- TaFe2 (space group P63/mmc): PBE+D3 net moment 0.15 μB per atom
- tetragonal dimanganese boride (space group #140): GGA-PBE energy of formation -0.40 eV per atom [measured: formation enthalpy = -0.316 eV/atom (tetragonal, 298 K)]
- BaHgSe2 (space group Pmc21): GGA-PBE volume 32.4 Å³ per atom [measured: volume = 30.76 Å³/atom (153 K, diffraction)]
- Heusler Ni2VSn (space group Fm-3m): revPBE volume 14.2 Å³ per atom [measured: volume = 13.74 Å³/atom (diffraction)]
- rutile iridium dioxide: r2SCAN+rVV10 volume 10.5 Å³ per atom [measured: volume = 10.68 Å³/atom (diffraction)]
- Co2B (space group I4/mcm): HSEsol net moment 0.96 μB per atom [measured: saturation moment per atom = 0.507 μB (printed per 3d atom)]
- karrooite (MgTi2O5) (space group Cmcm), on the r2SCAN structure: DD-RSH-CAM computed least direct gap 5.99 eV [measured: band gap = 3.4 eV (pseudobrookite)]
- tetragonal pentavanadium trisilicide: optB86b-vdW net moment 0.00 μB per atom